Compound  Symmetry  Case  Theory  Average volume per atom [A^3/atom]  measured
CdGaGeH  P3m1  -  PET-OMat-S (machine-learned potential)  18.8  -
ordered In₀.₇₅Ga₀.₂₅N  Pm  (001) biaxial strain, ε = -1%  GFN1-xTB (tight binding)  15.9  -
La2RuAlO6  P4/mmm  at 9 GPa  PET-OMat-S (machine-learned potential)  11.3  -
InGa₂N₃  Cmc2₁  -  DFT (PBEsol)  12.6  -
CoCu  C2/m  uniaxial [100] strain of -0.8%  DFT (PBE)  11.4  -
CdSnO₂  P4/mmm  -  PET-OMat-S (machine-learned potential)  15.1  -
Ta₂VN₃  P-6m2  -  PET-MAD-S 1.6 (machine-learned potential)  10.1  -
In₂AlN₃  P3m1  -  DFT (PBEsol)  13.8  -
MgAl2ZrO6  P4/mmm  -  SCAN  9.4  -
ZnGeN2  P21/c  +1% uniaxial strain along [100]  DFT-LDA  11.6  unstrained ZnGeN2 (Pna21): volume = 11.40 Å³/atom (diffraction)
Ti₄Cr₂AlSn₄  Immm  -  DFT (PBE)  18.6  -
In₃GaP₃Sb  Pm  uniaxial [010] strain of +0.5%  PET-MAD-S 1.6 (machine-learned potential)  26.5  -
LiScS₂  P3m1  -  PBE+D3(BJ)  20.3  -
Cs₂HfCl₆  Fm-3m  -  r2SCAN meta-GGA  32.1  -
Ga₂Al₂SbAs₃  Amm2  uniaxial [010] strain of +1.5%  PET-OMat-S (machine-learned potential)  25.4  -
BaSi  Cmcm  -  DFT (PBEsol)  30.5  volume = 30.97 Å³/atom (diffraction)